Simulation summary

## anatase-type zirconium oxide, +3% uniaxial deformation along [001]
LDA results
energy relative to the unstrained structure: 5.045 meV atom⁻¹
uniaxial stress (tension positive): 3.892 GPa

## TlAlPAs (space group R3m, rhombohedral)
GGA-PBE results
wavenumber of the lowest-lying optical phonon at the Brillouin zone centre (negative if imaginary): 53.40 cm⁻¹

## W₂Mo₂S₇Se (space group P3m1, trigonal), pressurized to 1 GPa
HSE06@PBE results
calculated VBM–CBM gap: 1.25 eV

## MnRhHg₂ (space group Fm3̄m, cubic), pressurized to 3 GPa
GGA-PBE results
remark: doubtful
cell parameter a: 6.499 Å

## Cs₄TiGeCl₁₂ (space group R3̄m, rhombohedral), pressurized to 4 GPa
GGA-PBE results
calculated VBM–CBM gap: 2.16 eV

## TiPtSi₂ (space group P2₁/m, monoclinic)
r²SCAN results
density of electronic states g(E) within roughly 0.2 eV on either side of the Fermi level: 0.284 states/eV per atom

## Pt₆GeAl (space group P4/mmm, tetragonal), pressurized to 1.5 GPa
GGA-PBEsol results
density of electronic states g(E) within roughly 0.2 eV on either side of the Fermi level: 0.469 states/eV per atom

## ZrSeTe, 2D sheet, with the lattice vectors of TiSeTe
LDA results
remark: doubtful
E_vac − EF: 4.89 eV

## Zr₃Ta₃C₄ (space group P3̄m1, trigonal), pressurized to 5 GPa
GGA-PBEsol results
density of electronic states g(E) within roughly 0.2 eV on either side of the Fermi level: 0.441 states/eV per atom

## ScGe2SbTe5 (space group P3m1)
rev-vdW-DF2 results
hole effective mass mh* harmonically averaged over directions: 0.126 m₀

## PdNi (space group P-3m1)
GGA-PBEsol results
formation energy per atom: 0.09 eV per atom

## CsBa (space group C2/m, monoclinic), -0.5% uniaxial deformation along [010]
GGA-PBEsol results
volume per atom: 76.4 Å³/atom

## B2 AuCd
BLYP results
density of electronic states g(E) within roughly 0.2 eV on either side of the Fermi level: 0.260 states/eV per atom
⟨vF⟩: 15.47 10⁵ m/s
Hill-averaged shear modulus GH: 11.31 GPa
VRH Young's modulus: 32.63 GPa
single-crystal elastic constant C11: 93.94 GPa
single-crystal elastic constant C12: 93.55 GPa
experiment: C11 90.3 GPa (bcc, single crystal, ordered), C12 82.9 GPa (bcc, ordered, single crystal)

## IrPd2Au3 (space group C2/m)
GGA-PBEsol results
minimum distance from Au to its nearest neighbors: 2.786 Å
largest Au–ligand distance in the first coordination shell: 2.839 Å

## ScRuGe (space group P6̄2m, hexagonal), (0001) in-plane biaxial strain of -2.4%
r²SCAN results
average in-plane normal stress (+ tensile, − compressive): -6.528 GPa

## hafnium(IV) selenide (space group P4₂/nmc, tetragonal), pressurized to 0.5 GPa
HSE results
calculated smallest direct gap: 0.913 eV
experiment: HfSe2 (1T, P-3m1) at ambient pressure: smallest direct gap 2.02 eV (reflectivity)

## BiTeI (space group P63mc)
rVV10 results
wavenumber of the lowest-lying optical phonon at the Brillouin zone centre (negative if imaginary): 19.33 cm⁻¹

## V2TaNbO8 (space group Pm), no spin
GGA-PBE results
remark: doubtful: it includes the strain energy of another functional's geometry
ΔE with respect to the FM-initialized state: 369.4 meV per V atom

## Cu₆ZnGe (space group P6̄m2, hexagonal)
LDA results
density of electronic states g(E) within roughly 0.2 eV on either side of the Fermi level: 0.297 states/eV per atom

## MgZnGeO₄ (space group Imma, orthorhombic), +2% [100] uniaxial strain, lateral dimensions fixed
GGA-PBEsol results
energy relative to the unstrained structure: 3.767 meV atom⁻¹
uniaxial stress (tension positive): 5.865 GPa

## hcp cobalt metal (space group P6₃/mmc, hexagonal)
EAM (force field) results
volume per atom: 11.1 Å³/atom
experiment: volume 11.08 Å³/atom (diffraction)

## La₃FeAl₂O₉ (space group P4/mmm, tetragonal), -1.5% uniaxial deformation along [001]
GGA-PBE results
remark: doubtful: the k-mesh, or the interpolation on it, may be too coarse
magnetic moment per atom: 0.16 μB per atom

## tetragonal ZrOS (space group P4/nmm), +0.75% biaxial strain in the (001) plane
HSE06@PBE results
calculated smallest direct gap: 1.941 eV

## wurtzite cadmium(II) sulfide
MACE-MPA-0 (machine-learned potential) results
bulk modulus K: 51 GPa
experiment: bulk modulus 62 GPa (wurtzite, 298 K)